DFT results

r²SCAN gives Tm6C2O5 (R-3m) a volume of 14 Å³/atom.

r²SCAN+rVV10 predicts that AgPtCl6 (R-3) has a largest atomic moment of 0.26 μB, a magnetisation of 0.07 T, a size of the spin polarisation at Fermi level of 87 % and a lead of parallel spins over the best other order of 11 meV per magnetic atom.

HSE predicts that Rb$_2$Pt$_3$S$_4$ (Fmmm, no. 69) has a calculated least direct gap of 2.58 eV.

r²SCAN+rVV10 predicts that MgZn2MnTe4 (I-42m) has a net magnetic moment of 0.0 μB/atom.

GGA-PBE gives BeO (P6$_3$/mmc, no. 194) a density of 2.17 g/cm³ and a cohesive energy of 6.06 eV/atom. In experiments on BeO (P63mc), the cohesive energy is 6.07 eV per atom. In experiments on BeO (α, P63mc), the density is 3.01 g/cm³.

r²SCAN+rVV10 predicts that Ni3Bi2S2 (R-3m) has a calculated band gap of 0.0 eV. Experiment gives Ni3Bi2S2 (C2/m) a band gap of 0 eV (a metal, no gap).

r²SCAN+D4 predicts that N2S3O2 (C2/c) has a formation energy of -0.2 eV/atom.

r²SCAN predicts that LaCuSeS (P1, no. 1) has a density of 5.94 g/cm³, an energy above competing phases of 18 meV/atom and a cohesive energy of 4.95 eV/atom.

rev-vdW-DF2 gives Cs2TiI6 (cesium titanium iodide) (No. 225) an energy to give off solid I of 0.79 eV per I atom.

GGA-PBE gives Sc$_4$B$_5$C$_{11}$ (Pm, no. 6) a volume of 9 Å³/atom.

r²SCAN gives KMoF4 (C2/m) a density of 3.43 g/cm³, an energy above competing phases of 51 meV/atom and a cohesive energy of 4.43 eV/atom.

r²SCAN gives TlGdS$_2$ (R$\bar{3}$m, no. 166) a largest atomic moment of 6.97 μB, a magnetisation of 0.00 T and a lead of parallel spins over the best other order of -3 meV per magnetic atom.

r²SCAN+rVV10 gives Rb3MoBr6 (P6322) a largest atomic moment of 2.20 μB, a magnetisation of 0.00 T and a lead of parallel spins over the best other order of -2 meV per magnetic atom.

r²SCAN gives ScMn2H4 (I41/a) a formation energy of -0.3 eV/atom.

GGA-PBE predicts that TiC$_2$ (P6/mmm, no. 191) has a volume of 8 Å³/atom.

r²SCAN predicts that LiMn2SbO6 (P312) has a net magnetic moment of 0.2 μB/atom.